At the HSE06 hybrid DFT level, AuGa2In (P4/mmm) shows a formation energy of -0.02 eV per atom. At the DFT (PBEsol) level, PdPt3Si4Zn2 (C2) shows a formation energy of -0.51 eV per atom. At the HSE06 hybrid DFT level, BaCaIn2Mg2 (P-3m1) shows a formation energy of -0.37 eV per atom. At the r2SCAN meta-GGA level, CdPb4Te5 (I4/m) shows a formation energy of -0.48 eV per atom. According to r2SCAN-L, CCdZr3 (Pm-3m) has a formation energy of -0.49 eV per atom. At the DFT-LDA level, In2MoO8Te (Cmmm) (remark: doubtful: it includes the strain energy of another functional's geometry) shows a formation energy of -1.88 eV per atom. According to WC, FeNi2S4 (C2/m) (remark: doubtful: it includes the strain energy of another functional's geometry) has a formation energy of -0.44 eV per atom. According to MACE-MPA-0 (machine-learned potential), LaNO2Sc2 (P-3m1) has a formation energy of -2.68 eV per atom. According to RPA@r2SCAN, CMo2N2Zr (I4mm) has a formation energy of -0.59 eV per atom. At the r2SCAN meta-GGA level, NbRuZr (I4mm) shows a formation energy of -0.37 eV per atom. At the rVV10 level, AlBr8InY2 (P-1) shows a formation energy of -1.67 eV per atom. At the DFT (PBEsol) level, BaSiZn (P-6m2) shows a formation energy of -0.40 eV per atom. At the DFT (PBEsol) level, Ca2Cl2FH (P-4m2) shows a formation energy of -2.41 eV per atom. At the BEEF-vdW level, IrPt4RuSc6 (C2/m) (remark: doubtful: it includes the strain energy of another functional's geometry) shows a formation energy of -1.07 eV per atom. According to r2SCAN meta-GGA, F6FeGe (R-3) has a formation energy of -2.53 eV per atom. At the r2SCAN+rVV10 level, Al2NiSi (P63/mmc) shows a formation energy of -0.10 eV per atom. At the SCAN level, FHLa2Se2 (P-6m2) shows a formation energy of -2.55 eV per atom. In experiments on AuCu (P4/mmm), the formation enthalpy is -18 kJ/mol (at 320 K, by liquid tin solution calorimetry). According to mBEEF, AuCu (P-6m2) has a formation energy of -0.02 eV per atom. At the r2SCAN meta-GGA level, AlAuCaSi2 (I-4m2) shows a formation energy of -0.42 eV per atom. According to r2SCAN+D3(BJ)-ATM, Br4HgLi2 (P-42m) has a formation energy of -1.37 eV per atom. According to TM, AsFe2PSr (I4mm) has a formation energy of -0.67 eV per atom. According to r2SCAN meta-GGA, AuCoP (P4/nmm) has a formation energy of -0.06 eV per atom. At the AM05 level, KNaZrCl6 (I-4) shows a formation energy of -1.82 eV per atom. At the rVV10 level, ordered NbSe1.5Te0.5 (P-6m2) shows a formation energy of -0.67 eV per atom. At the r2SCAN meta-GGA level, CMo2Si (Imm2) shows a formation energy of 0.07 eV per atom. At the MACE-MPA-0 (machine-learned potential) level, Ca2HgO6Zn3 (P3m1) shows a formation energy of -1.74 eV per atom. Measurements on CTa2 (cph metal sublattice) find a formation enthalpy of -210 kJ/mol (298 K). At the mBEEF level, CTa2 (P-31m) shows a formation energy of -0.56 eV per atom. At the rMS-RPBEl level, Al2In2N3P (P3m1) shows a formation energy of -0.28 eV per atom. At the MACE-MPA-0 (machine-learned potential) level, GeK2SnTe4 (Fmm2) shows a formation energy of -0.46 eV per atom. At the DFT (PBEsol) level, Pt3Te2 (R32) shows a formation energy of -0.23 eV per atom. According to DFT (PBEsol), Cu3O2Tl (P2) has a formation energy of -0.40 eV per atom. At the HSE06 hybrid DFT level, MoNb2TaW2 (Amm2) shows a formation energy of -0.08 eV per atom.